[DD-r2SCANH with spin-orbit coupling] triclinic KSbSe2 (#2), geometry: r2SCAN-rVV10: computed E_g^dir = 2.42 eV
[r2SCAN+D4] rock-salt calcium selenide (#225): volume per atom = 26 A^3/atom
[PBE+D3] Heusler Co2MnGe: volume per atom = 11 A^3/atom
[r2SCAN0] 2H-SnS2 (P-3m1): static ε_r = 11 [experiment: static permittivity = 17.8 (in the basal plane, infrared reflectivity)]
[CAM-B3LYP] rock-salt strontium selenide, geometry: r2SCAN-rVV10: computed E_g^dir = 6.60 eV [experiment: smallest direct gap = 4.47 eV (NaCl type, single crystal, 2 K, direct gap at X point)]
[r2SCAN+D3] manganese metasilicate clinopyroxene (remark: D3 may have made this false): bulk elastic modulus = 88 GPa [experiment: bulk modulus = 102 GPa (clinopyroxene P21/c)]
[r2SCANh] wurtzite cadmium sulfide (#186), geometry: r2SCAN-rVV10: computed E_g^dir = 2.25 eV [experiment: band gap = 2.4 eV (greenockite)]
[AM05] zinc-blende gallium antimonide (#216): a-axis length = 6.126 angstrom [experiment: a = 6.096 Å (zincblende, 298 K)]
[r2SCAN] skutterudite CeOs4P12: Ce spin moment = 0.00 μB
[r2SCAN] cubic gadolinium gallium garnet (#230): cohesion energy = 5.79 eV atom⁻¹
[r2SCAN] monoclinic GdCOB (#8): volume per atom = 12 A^3/atom [experiment: volume = 12.49 Å³/atom (diffraction)]
[r2SCAN] green phase Gd211: computed E_g^dir = 1.66 eV